Computed values

rhombohedral Sr₂HgB₂O₆ (R-3m, rhombohedral), -3% (0001) biaxial strain, out-of-plane dimension fixed / PBE / computed band gap: 1.3 eV
monoclinic HfSnS₂Se₂ (P2/m, monoclinic), +0.5% equibiaxial strain in (100) / PBE+D3(BJ) / computed band gap: 0.0 eV
monoclinic MgZnW₂O₈ (P2, monoclinic), -1% equibiaxial strain in (001) / PBE0@PBE / computed band gap: 5.6 eV
HfPtSSe₃, nanosheet / PBEsol / computed band gap: 0.5 eV
monoclinic TaNbO₅ (P2₁/m, monoclinic) / PBE / computed band gap: 1.9 eV
Ca3GaN3 (P4/mmm) / optB88-vdW / computed band gap: 0.0 eV
orthorhombic AgCuO (Cmme, orthorhombic) / LAK / computed band gap: 0.8 eV
HfTiO4 (I-4m2), +1.5% shear strain between [110] and [001] / GW (G₀W₀@PBE) (remark: doubtful: the cells may differ in a second way, such as a distortion that only some of them made, so their differences needn't come from the stated change) / computed band gap: 4.3 eV [experiment: HfTiO4 (orthorhombic, Pbcn): optical gap 3.42 eV (film, annealed, indirect allowed transition, XPS Hf:Ti 0.38:0.62, optical absorption)]
cubic scandium nitride, +1% equibiaxial strain in (111) / WC / computed band gap: 0.0 eV [experiment: unstrained ScN (Fm-3m): band gap 0.9 eV]
trigonal InBN₂ (P3m1, trigonal), P = 4 GPa / HSE06@PBE / computed band gap: 1.9 eV
monoclinic In₇AlP₇As (Pm, monoclinic), +1.5% equibiaxial strain in (001) / HSE06@PBE / computed band gap: 1.2 eV
monoclinic ordered In₀.₇₅Al₀.₂₅N (C2/m, monoclinic), under uniaxial strain of -1% in the [010] direction / HSE06@PBE / computed band gap: 1.3 eV
Hf₂CSn MAX phase / PBE / computed band gap: 0.0 eV
orthorhombic ScTi₃N₄ (Cmmm, orthorhombic) / AM05+U / computed band gap: 0.0 eV
rhombohedral ordered Sn₀.₅Ge₀.₅Se (R-3m, rhombohedral), +2.4% equibiaxial strain in (0001) / HSE06 / computed band gap: 0.0 eV
ScAlN2 (R3m) / PBEsol / computed band gap: 2.9 eV
AuBr (gold(I) bromide), nanosheet, both in-plane lattice constants changed by +1% / PBE0@PBE / computed band gap: 3.9 eV
hexagonal WMo₂C₃ (P-6m2, hexagonal), under uniaxial strain of -1% in the [1-100] direction / r²SCAN / computed band gap: 0.0 eV
InAl2GaO6 (R3), +3% biaxial strain in the (0001) plane / r²SCAN / computed band gap: 3.4 eV
HfMoTe₄, nanosheet, both in-plane lattice constants changed by +1.6% / PBE / computed band gap: 0.0 eV
1T-tin diselenide (P-3m1, trigonal) / HSE06 / computed band gap: 1.0 eV [experiment: band gap 1.23 eV (piezoreflectance and absorption)]
rhombohedral CdInAlO₄ (R3m, rhombohedral), +1.5% (0001) biaxial strain, out-of-plane dimension fixed / LDA / computed band gap: 1.0 eV
In2AlGaO6 (R3), -2% biaxial strain in the (0001) plane / AM05 / computed band gap: 2.3 eV
tetragonal KNa₂AuO₂ (I4mm, tetragonal) / r²SCAN / computed band gap: 2.4 eV